Computed values

| crystal | space group | system | theory | atomic volume [Å³/atom] | measured |
|---|---|---|---|---|---|
| ordered BiSbS1.5Te1.5 | R3m | +1% biaxial strain in the (001) plane | PBE+D3(BJ) | 28 | - |
| GST-124 | I-4m2 | - | SevenNet-0 (machine-learned potential) | 33 | - |
| Al5InSb6 | P31m | +1% biaxial strain in the (0001) plane | DFT (PBE) | 32 | - |
| AlB3P4 | P-43m | +0.5% uniaxial strain along [111] | DFT (PBE) | 14 | - |
| fcc calcium metal | - | - | PET-MAD-S 1.6 (machine-learned potential) | 43 | volume = 43.93 Å³/atom (298 K, diffraction) |
| sodium iron arsenide | P4/nmm | -2% biaxial strain in the (001) plane | PET-OMat-S (machine-learned potential) | 18 | - |
| RbLaZr2S6 | P4/mmm | - | DFT (PBEsol) | 24 | - |
| HfNb | R-3m | - | DFT (PBE) | 20 | - |
| ordered In0.25Al0.75N | C2/m | - | DFT (PBEsol) | 11 | - |
| columbium | Im-3m | - | DFT (PBE) | 18 | volume = 18.56 Å³/atom (diffraction) |
| CuCoMnGe2 | Pmma | - | DFT (PBE) | 14 | - |
| B2AsSb | P3m1 | - | DFT (PBEsol) | 16 | - |
| ordered CdS0.5Se0.5 | Pmn21 | - | DFT (PBEsol) | 26 | - |
| Ag2HgSiTe4 | I-42m | - | DFT (r2SCAN) | 32 | - |
| Au2PbPAs | Amm2 | - | DFT (PBE) | 23 | - |
| SnPt2S6 | P-3m1 | -1% biaxial strain in the (0001) plane | PET-OMat-S+D3(BJ) (machine-learned potential) | 19 | - |